Simulation summary

Task: estimate the DFT-PBEsol result for Mg2Hg2S3Se in No. 160 (on the lattice of Mg2Cd2S3Se).
Answer: calculated smallest direct gap 0.237 eV

Task: estimate the r2SCANh result for BaTe in Pm-3m (at 6 GPa).
Answer: calculated smallest direct gap 1.665 eV

Task: estimate the CAM-B3LYP result for LiIn2SbTe2 in No. 119.
Answer: calculated smallest direct gap 3.391 eV

Task: estimate the r2SCAN+rVV10 result for H2HgNCl in No. 51 (-0.5% uniaxial strain along [010]).
Answer: calculated smallest direct gap 2.974 eV

Task: estimate the DSH result for Ca2In2O5 in No. 121.
Answer: calculated smallest direct gap 4.293 eV

Q: What does DFT-PBEsol give for Al2AsSb in No. 115 (on the lattice of Ga2AsSb)?
A: The calculated smallest direct gap is 0.623 eV.

Task: estimate the DFT-HSE06 result for K4SSe in No. 12 (on the lattice of Tl4SSe).
Answer: calculated smallest direct gap 1.908 eV

Q: What does BLYP+U give for VNO in No. 14?
A: The calculated smallest direct gap is 0.917 eV.

Task: estimate the DD-RSH-CAM result for Rb2SeBr4 in No. 139 (+2% biaxial strain in the (110) plane).
Answer: calculated smallest direct gap 4.482 eV

Q: What does DD-r2SCANH give for strontium aluminum niobate in No. 225 (+1% biaxial strain in the (110) plane)?
A: The calculated smallest direct gap is 5.386 eV.

Q: What does B1WC give for Mg3STe2 in Imm2?
A: The calculated smallest direct gap is 2.967 eV.

Q: What does DFT-PBEsol give for BeAg2SnS4 in No. 121?
A: The calculated smallest direct gap is 0.272 eV.

Q: What does DFT-HSE06 give for Al6PAs3Sb2 in No. 156?
A: The calculated smallest direct gap is 1.160 eV.

Q: What does DFT-PBEsol give for Be2Al2Si2P5N in No. 1 (-3.6% uniaxial strain along [100])?
A: The calculated smallest direct gap is 0.673 eV.

Q: What does B3LYP give for MgTiIrGa in No. 216?
A: The calculated smallest direct gap is 2.131 eV.

Task: estimate the HISS result for BAl2N3 in Cc.
Answer: calculated smallest direct gap 5.357 eV

Q: What does DD-RSH-CAM give for BaSr2HfSn2O9 in P3m1?
A: The calculated smallest direct gap is 6.372 eV.

Q: What does sX-LDA give for skutterudite iridium triantimonide (-2.4% biaxial strain in the (111) plane) (remark: doubtful: the gap is so narrow that the bands may be crossed or inverted)?
A: The calculated smallest direct gap is 0.032 eV.

Q: What does evGW@r2SCAN give for BaHfSb2O8 in No. 12?
A: The calculated smallest direct gap is 5.770 eV.

Task: estimate the GLLB-SC result for BaBi2ZrO6 in R-3 (at 1.5 GPa).
Answer: calculated smallest direct gap 5.196 eV

Task: estimate the DFT-HSE06 result for ScIn2AlN4 in Cmmm (-3% uniaxial strain along [001], other dimensions held).
Answer: calculated smallest direct gap 2.391 eV

When BaZrS3 (Pnma) is measured, the band gap is 1.92 eV (single crystal, 295 K, band-to-band photoluminescence).
Q: What does DSH give for barium zirconium sulfide in No. 65?
A: The calculated smallest direct gap is 1.688 eV.

In the lab, ZnTe (P63mc) shows a band gap of 2.3 eV (nanostructure, micro-photoluminescence of single nanowires at room temperature).
Q: What does M08-SO give for wurtzite zinc telluride in No. 186 (+1.12% shear strain between [1-100] and [11-20])?
A: The calculated smallest direct gap is 3.685 eV.

Q: What does r2SCAN+rVV10 give for PbHgZn2S4 in R3m?
A: The calculated smallest direct gap is 1.264 eV.

Q: What does HSE06+D3(BJ) give for As2SSe2 in No. 166?
A: The calculated smallest direct gap is 0.744 eV.

Q: What does HISS give for MgCu2SnTe4 in No. 82?
A: The calculated smallest direct gap is 1.067 eV.

Q: What does DFT-HSE06 give for La4Se5S in P-1?
A: The calculated smallest direct gap is 2.540 eV and the hole mass (harmonic mean over directions) is 0.897 m_e.

Task: estimate the DFT (LDA) result for Ga2AlTe3 in C2/m (+1.2% uniaxial strain along [010]).
Answer: calculated smallest direct gap 1.099 eV

Q: What does GW (G0W0 from r2SCAN) give for MgCd3Se3Te in No. 156 (on the lattice of MgZn3Se3Te)?
A: The calculated smallest direct gap is 1.634 eV.

As measured, CsBiS2 (β, CsSbS2 type, P21/c) has a band gap of 1.43 eV.
Task: estimate the DFT-HSE06 result for CsBiS2 in No. 166.
Answer: calculated smallest direct gap 2.385 eV

Q: What does DD-RSH-CAM give for tetragonal potassium niobate (-3% uniaxial strain along [001])?
A: The calculated smallest direct gap is 4.805 eV.

Task: estimate the DFT-PBEsol result for NbRhGe in No. 216.
Answer: calculated smallest direct gap 0.990 eV